| formula | space group | case | theory | remark | result | measured |
|---|---|---|---|---|---|---|
| ordered AlSe0.5S0.5 | P-6m2 | - | DFT-LDA | - | volume 22 Å³ per atom | - |
| anatase titanium(IV) oxide | - | P = 6 GPa | HSE06 hybrid DFT | - | calculated E_g^dir 3.949 eV | TiO2 (anatase, I41/amd) at ambient pressure: smallest direct gap = 3.98 eV (experiment quoted from earlier work) |
| CuCrSnS4 | Imma | - | PBEsol+U | - | total magnetic moment per atom 0.0 μB per atom | - |
| LiGa2 | Fm-3m | - | RPBE | - | bulk modulus K 31 GPa | - |
| Li2Fe3NbO8 | R-3m | - | revTPSS | not the ground state | DOS within ~0.4 eV of E_F 0.247 states/eV per atom; degree of spin polarisation around E_F 0.75 %; largest on-site spin moment 3.985 μ_B | - |
| Cu2InScO4 | P-3m1 | on the lattice of Cu2InAlO4 | SevenNet-l3i5 (machine-learned potential) | - | elastic modulus C44 6.88 GPa; ν (Hill average) 0.427 | - |
| 2H-copper aluminum dioxide | P63/mmc | -1.2% equibiaxial strain in (0001) | r2SCAN meta-GGA | - | volume 10 Å³ per atom | unstrained CuAlO2 (P63/mmc): volume = 9.99 Å³/atom (diffraction) |
| YInN2 | P4/mmm | - | RPBE | - | volume 14 Å³ per atom | - |
| RuCoAs | P4/nmm | - | PET-OMat-S (machine-learned potential) | - | ΔH_f -0.1 eV atom⁻¹ | - |
| LaYO3 | R-3c | - | HSE06 hybrid DFT | - | calculated E_g^dir 5.787 eV | - |
| CuAu-ordered In0.5Ga0.5Sb | P-4m2 | - | SCAN | - | volume 32 Å³ per atom | - |
| CrSiTe3 | - | sheet, +2% biaxial strain in its plane | HSE06 hybrid DFT | - | ionization energy 5.6 eV | - |
| L10 NiCu | P4/mmm | - | DFT (PBE) | doubtful | DOS within ~0.2 eV of E_F 1.202 states/eV per atom | - |
| chalcopyrite MgSiAs2 | I-42d | - | HSE06@PBE | - | calculated VBM–CBM gap 1.8 eV | band gap = 1.83 eV |
| PbMgSSe | R3m | - | r²SCAN+rVV10 | - | calculated VBM–CBM gap 2.0 eV | - |
| Sn2GeSe3 | P-3m1 | +1.5% equibiaxial strain in (10-10) | PET-OMAD-S (machine-learned potential) | - | energy relative to the unstrained structure 2.538 meV per atom; mean in-plane stress σ_∥ (positive = tensile) 1.092 GPa | - |
| β-trigermanium tetranitride | P63/m | +1.5% equibiaxial strain in (0001) | DFT (PBEsol) | - | energy relative to the unstrained structure 6.986 meV per atom; mean in-plane stress σ_∥ (positive = tensile) 5.922 GPa | - |
| NaAgO2 | C2/m | +3% shear deformation between [010] and [100] | DFT (PBEsol) | without LO-TO splitting | highest Γ-point phonon frequency 579 1/cm | - |
| rock salt tin monocarbide | - | - | DFT-LDA | - | volume 13 Å³ per atom | - |
| LaPt2Si | R-3m | - | PET-OMat-S (machine-learned potential) | - | ΔH_f -1.0 eV atom⁻¹ | - |
| GeS (germanium(II) sulfide) | - | isolated sheet | DFT-LDA | doubtful: it relaxed to a cell whose proportions differ from the given one's by over 8%; without LO-TO splitting | highest Γ-point phonon frequency 330 1/cm | - |
| PbGeSi14 | P-42m | - | PET-OMAD-S (machine-learned potential) | - | volume 21 Å³ per atom | - |
| MnFe2Ni9 | Cmmm | - | DFT (PBEsol) | - | ΔH_f -0.1 eV atom⁻¹ | - |
| VW2Mo3C6 | P3m1 | - | r2SCAN meta-GGA | - | ΔH_f -0.2 eV atom⁻¹ | - |
| Zn3Cu5O8 | P4mm | - | HSE06 hybrid DFT | - | total magnetic moment per atom 0.2 μB per atom | - |
| CaSnO3 (calcium metastannate) | R3m | - | MACE-MPA-0+D3(BJ) (machine-learned potential) | - | volume 13 Å³ per atom | CaSnO3 (Pm-3m): volume = 10.97 Å³/atom (diffraction) |
| K4Mg2Ni6Au | R-3m | - | DFT (PBE) | - | lattice parameter a 5.333 Å; lattice parameter c 34.37 Å | - |
| NbS2Cl2 | C2/m | uniaxial strain ε = -2.4% along [100] | MACE-MPA-0+D3(BJ) (machine-learned potential) | - | volume 21 Å³ per atom | unstrained NbS2Cl2 (C2/m): volume = 21.75 Å³/atom (diffraction) |
| HfNbTiO6 | P3m1 | - | DFT (PBEsol) | - | DOS within ~0.2 eV of E_F 0.417 states/eV per atom; degree of spin polarisation around E_F 94.20 %; largest on-site spin moment 0.495 μ_B | - |
| CrMnO4 | P21/m | - | PBE+U | - | largest on-site spin moment 3.114 μ_B | - |
| NiTeO4 | P21/c | - | PBE+U | - | total magnetic moment per atom 0.0 μB per atom | - |
| In4AlN2Sb3 | R3m | - | DFT (PBE) | - | D_calc 5.563 g/cc; average nearest-neighbor distance ⟨d_NN⟩ 2.419 Å; lattice parameter a 4.130 Å; lattice parameter c 53.33 Å; average N-site bond length (4 nearest neighbors) 2.367 Å | - |